DFT results

At the r²SCAN level, IrNiSi$_{2}$ in Pmm2 shows a density of electronic states g(E) within roughly 0.2 eV on either side of the Fermi level of 0.269 states/eV per atom and a Fermi-surface average of v$_{F}$ of 5.678 10⁵ m/s.
At the EAM (force field) level, Co$_{2}$TiAg in Pmm2 (remark: doubtful: it relaxed to a cell whose proportions differ from the given one's by over 8%) shows a lowest optical phonon frequency at Γ (imaginary shown as negative) of 92.29 cm⁻¹.
According to PBEsol, MoCo$_{2}$ in Fd$\bar{3}$m has a lattice parameter a of 6.544 Å, a calculated density of 10.13 g/cm^3, an average nearest-neighbor distance of 2.447 Å, a shortest bond length from Co to its first coordination sphere of 2.314 Å and a distance from cobalt to the furthest atom in its first coordination sphere of 2.314 Å.
According to PBE, RuSi in P6$_{3}$/mmc (at 4.5 GPa) has a calculated band-gap energy of 0.00 eV. In the lab, RuSi (P213) at ambient pressure shows a band gap of 0.26 eV (electrical transport).
At the PBEsol level, ordered InP$_{0.5}$Sb$_{0.5}$ in P3m1 (-0.5% biaxial strain in the (11-20) plane) (remark: doubtful: the k-mesh, or the interpolation on it, may be too coarse) shows a density of electronic states g(E) within roughly 0.2 eV on either side of the Fermi level of 0.059 states/eV per atom.
At the PBE level, tetragonal MoMnB2 in I41md shows a volume of 9.5 A^3/atom.
According to SevenNet-l3i5 (machine-learned potential), InAlZnO4 in R3m has a formation energy from the elements of -2.04 eV per atom.
At the r²SCAN level, ordered Hf$_{0.5}$Zr$_{0.5}$Si$_{0.5}$Ge$_{0.5}$O$_{4}$ in I$\bar{4}$m2 (+2.4% biaxial strain in the (001) plane) shows a reciprocal of the direction-averaged inverse hole effective mass of 2.496 m₀.
At the PBE+D3(BJ) level, ordered WS$_{1.25}$Se$_{0.75}$ in P3m1 shows a calculated band-gap energy of 0.71 eV.
At the RPBE+D3 level, ordered Sn$_{0.5}$Si$_{0.5}$C in R3m (+2.4% biaxial strain in the (0001) plane) shows a lowest optical phonon frequency at Γ (imaginary shown as negative) of 167.9 cm⁻¹.
According to PBEsol, CoNiGeSi in Pmm2 (-2.25% uniaxial strain along [100]) has a total magnetic moment per atom of 0.10 μB per atom.
At the PBEsol level, ordered In$_{0.2}$Al$_{0.2}$Ga$_{0.6}$Sb in Pm (+2% uniaxial strain along [001]) shows a lattice parameter a of 7.550 Å, a b-axis length of 4.395 Å, a c of 18.46 Å, a calculated density of 5.258 g/cm^3, an average nearest-neighbor distance of 2.684 Å and a shortest bond length from Sb to its first coordination sphere of 2.667 Å.
According to PBEsol, ordered Na$_{0.5}$Rb$_{0.5}$Au in Fm$\bar{3}$m has a lowest optical phonon frequency at Γ (imaginary shown as negative) of 40.63 cm⁻¹.
At the PET-OMat-S (machine-learned potential) level, Cs$_{4}$GaVAs$_{4}$ in I222 (-2.4% biaxial strain in the (010) plane) shows a total energy per atom referenced to zero strain of 4.508 meV atom⁻¹ and an avg. in-plane stress (+ = tension) of -0.824 GPa.
According to MACE-MPA-0+D3(BJ) (machine-learned potential), Sr$_{2}$HfPbO$_{6}$ in P4/m has a G$_{Hill}$ of 77.48 GPa, a VRH-averaged elastic modulus E of 195.9 GPa, a single-crystal elastic constant C11 of 211.9 GPa, a single-crystal elastic constant C12 of 89.35 GPa, a single-crystal elastic constant C13 of 89.11 GPa and a single-crystal elastic constant C33 of 304.3 GPa.
According to PBEsol, BaCaZr2O6 in Imm2 (+4.5% shear strain between [001] and [010]) has a total energy per atom referenced to zero strain of 7.243 meV atom⁻¹ and a shear stress component of 3.711 GPa.
According to optB88-vdW, monoclinic Nb$_{6}$C$_{5}$ (+4.5% biaxial strain in the (010) plane) has a density of electronic states g(E) within roughly 0.4 eV on either side of the Fermi level of 0.356 states/eV per atom.
According to LDA, Pt$_{5}$InP in P4/mmm has a calculated band-gap energy of 0.00 eV.
According to PBEsol, Li$_{8}$WO$_{6}$ in R$\bar{3}$ (+1.5% biaxial strain in the (0001) plane) has a volume of 8.7 A^3/atom.
At the MACE-MPA-0 (machine-learned potential) level, SrTiO$_{3}$ in Amm2 shows a volume of 12.4 A^3/atom. Experiment gives SrTiO3 (Pm-3m) a volume of 11.91 Å³/atom (diffraction).
At the revPBE level, SnSi2 in P3m1 shows a calculated band-gap energy of 0.00 eV.
According to PBE, Mg$_{2}$Cu$_{3}$O$_{5}$ in I$\bar{4}$m2 (at 12 GPa) has a volume of 10.0 A^3/atom.
According to PBE, Ta$_{3}$VO$_{10}$ in Amm2 (remark: doubtful) has a reciprocal of the direction-averaged inverse hole effective mass of 3.805 m₀.
According to r²SCAN, Ni$_{2}$AgGe in Fm$\bar{3}$m has a volume of 12.9 A^3/atom.
At the SevenNet-l3i5 (machine-learned potential) level, HfGeO$_{4}$ in Pc shows a lowest optical phonon frequency at Γ (imaginary shown as negative) of 111.8 cm⁻¹.
According to PBE, Ba$_{2}$NiMoSe$_{6}$ in Fm$\bar{3}$m (remark: doubtful: it includes the strain energy of another functional's geometry) has a formation energy from the elements of -0.85 eV per atom.
According to SevenNet-0 (machine-learned potential), Sc$_{5}$InN$_{6}$ in Cmmm (+3% shear strain between [100] and [001]) has a total energy per atom referenced to zero strain of 3.766 meV atom⁻¹ and a shear stress component of 3.431 GPa.
At the PBE level, a two-dimensional structure of ordered In$_{0.5}$Ga$_{0.5}$S (-0.5% uniaxial strain along a shortest lattice vector) (remark: doubtful) shows a shortest bond length from Ga to its first coordination sphere of 2.334 Å.
According to PET-OMAD-S+D3(BJ) (machine-learned potential), CdHfBr$_{6}$ in R3 has a volume of 28.4 A^3/atom.
According to PBEsol, Cd5S3Se2 in R3m (-1.5% biaxial strain in the (11-20) plane) has a calculated smallest valence-to-conduction band gap at the same k-point of 0.624 eV.
At the PBE level, In$_{2}$GeSnO$_{7}$ in Cm shows an electron effective mass m* of 0.20 m₀.
At the PBEsol level, Co3Ni2Si10 in R-3m shows a density of electronic states g(E) within roughly 0.4 eV on either side of the Fermi level of 0.208 states/eV per atom.